Sc2Ge2Se5 (P-3m1), 2D form, 2 layers thick
functional: rVV10
valence band maximum below the vacuum level: 6.0 eV

Na5Cl3Br2 (C2/m), (100)-oriented surface, film thickness 9.1 Å
functional: GGA-PBEsol
valence band maximum below the vacuum level: 6.4 eV

Ge2SSe (P2_1/m), 2D form, 1-layer
functional: rev-vdW-DF2
valence band maximum below the vacuum level: 4.8 eV
lab value: Ge2SSe (alloy, Pnma): ionisation energy = 5.6 eV (XPS)

Sr2GaSbO6 (I4/m), (100) surface, 5.5 Å film
functional: WC
valence band maximum below the vacuum level: 5.0 eV

SnSiGe2 (R3m), (11-20) surface, 8.2 Å film, hydrogen-capped
functional: GGA-PBEsol
valence band maximum below the vacuum level: 4.5 eV

Hg5S3Te2 (R3m), (11-20)-oriented surface, film thickness 8.8 Å
functional: GGA-PBE
valence band maximum below the vacuum level: 5.3 eV

MgCdSe2 (P3m1), (11-20) surface, 6.5 Å film
functional: GGA-PBE
valence band maximum below the vacuum level: 6.0 eV

InGaSSe (R3m), sheet, 3 layers
functional: r2SCAN+D3(BJ)
remark: doubtful
valence band maximum below the vacuum level: 6.4 eV

argutite (GeO2), (100)-oriented surface, film thickness 13.3 Å
functional: GGA-PBEsol
valence band maximum below the vacuum level: 8.3 eV

Ge5Sn (I-4m2), (100)-oriented surface, H-terminated 4.1 Å slab
functional: GGA-PBEsol
valence band maximum below the vacuum level: 4.7 eV

WMoO4 (Cm), 2D form, 2 layers thick
functional: DFT-LDA
valence band maximum below the vacuum level: 6.7 eV

BaS (P6_3/mmc), (11-20)-oriented surface, film thickness 10.9 Å
functional: GGA-PBEsol
valence band maximum below the vacuum level: 4.0 eV
lab value: BaS (cubic, Fm-3m): ionisation energy = 4.9 eV (298 K, photoelectric threshold)

zinc-blende TiC (F-43m), (110) surface, 8.3 Å film
functional: DFT-LDA
valence band maximum below the vacuum level: 3.7 eV

CsAlBr4 (Pnma), (100) surface, 12.6 Å film
functional: DFT-LDA
valence band maximum below the vacuum level: 7.0 eV

Cd4HgTe5 (Imm2), (100)-oriented surface, film thickness 6.9 Å
functional: GGA-PBE
valence band maximum below the vacuum level: 5.1 eV

Sn2GeSeTe2 (P3m1), (11-20)-oriented surface, film thickness 8.5 Å
functional: HSE06@PBE
valence band maximum below the vacuum level: 4.7 eV